* LiSbO3 (R-3): r2SCAN density 5.18 g cm⁻³, formation energy with respect to competing phases 30 meV atom⁻¹, atomisation energy per atom 4.35 eV per atom
* rhombohedral yttrium oxide (R-3c): r2SCAN density 5.15 g cm⁻³, formation energy with respect to competing phases 50 meV atom⁻¹, atomisation energy per atom 7.17 eV per atom [measured: Y2O3 (Ia-3): density 5.01 g/cm³ (298 K); Y2O3 (cubic, Ia-3): cohesive energy 7.2726 eV per atom (0 K)]
* GaAs with 10^19.5 zinc dopant atoms per cubic centimetre, synthesized at 550 °C with the anion share set to 0.3: our DFT code (r2SCAN) log₁₀ of the valence-band hole concentration in cm⁻³ 19.50, E_A − E_V 0.0222 eV, supersaturation in energy terms -0.181 eV
* tetragonal PuNiSi3 (I4mm): r2SCAN mean atomic volume 15.7 A^3/atom
* r-boron nitride: HSE06+D3 mean atomic volume 8.8 A^3/atom [measured: BN (F-43m): volume 5.91 Å³/atom (diffraction)]
* AlN (3C polytype, 10 µm layer, dopant conc. 2E+15 cm⁻³): Quantum ESPRESSO (PBE) breakdown voltage (BV) 2470 V, log10 of the tunneling current density at breakdown -15.8 A/cm², electron drift velocity v_n at electrical breakdown 1.17 10⁷ cm/s, hole impact-ionization threshold E_th 3.92 eV
* monoclinic rubidium zirconate (C2/m): r2SCAN+rVV10 mean atomic volume 16.8 A^3/atom
* rhombohedral Pd3Te2 (R32): r2SCAN density 8.86 g cm⁻³, atomisation energy per atom 3.77 eV per atom, density of states at the Fermi level 0.333 per eV per atom [measured: Pd3Te2 (Rh3Te2 type, Cmcm): density 9.87 g/cm³ (X-ray density, X-ray diffraction)]
* tetragonal pentamolybdenum trisilicide (I4/mcm): PBE net magnetization 0.00 Bohr magnetons per atom
* Sm2SeF4 (R-3m): r2SCAN E_f -3.96 eV per atom
* tetragonal DyFeNiSi2 (I-4m2), no spin: r2SCAN mean atomic volume 14.6 A^3/atom
* La3O4I (P4/mmm): r2SCAN+rVV10 E_f -3.49 eV per atom